DFT results

DFT-PBEsol gives germanium nitride [I$\bar{4}$3d] (-0.75% biaxial strain in the (111) plane) an a-axis lattice constant of 6.782 Å, a crystallographic density D$_x$ of 5.834 g/cm³, an average nearest-neighbor distance of 1.840 Å, a shortest bond length from N to its first coordination sphere of 1.839 Å, a maximum first-shell bond length around nitrogen of 1.845 Å and a strain perpendicular to the (111) plane of 0.352 %. In experiments on unstrained Ge3N4 (rhombohedral, R-3), the density is 5.25 g/cm³ (pycnometry).
DFT-PBEsol gives RuV$_2$NbO$_8$ [Cm] (+1.5% uniaxial strain along [001]) an a-axis lattice constant of 12.09 Å, a unit-cell edge length b of 3.855 Å, a c-axis length of 6.500 Å, a crystallographic density D$_x$ of 4.872 g/cm³, an average nearest-neighbor distance of 1.834 Å and a shortest bond length from Nb to its first coordination sphere of 1.794 Å.
PBE+U gives cryolite-type sodium hexafluoronickelate(III) an a-axis lattice constant of 5.525 Å, a unit-cell edge length b of 5.761 Å, a c-axis length of 9.672 Å and a lattice parameter β (conventional cell) of 124.5 °. Experimentally, it has a = 5.44, b = 5.67 Å (diffraction, on the paper's own axes).
DFT-PBE predicts that AuCu$_3$Sn$_4$ [P2/m] (+1.6% biaxial strain in the (001) plane) has an a-axis lattice constant of 5.306 Å, a unit-cell edge length b of 4.346 Å, a c-axis length of 7.208 Å, a crystallographic density D$_x$ of 8.616 g/cm³, an average nearest-neighbor distance of 2.689 Å and a shortest bond length from Au to its first coordination sphere of 2.653 Å.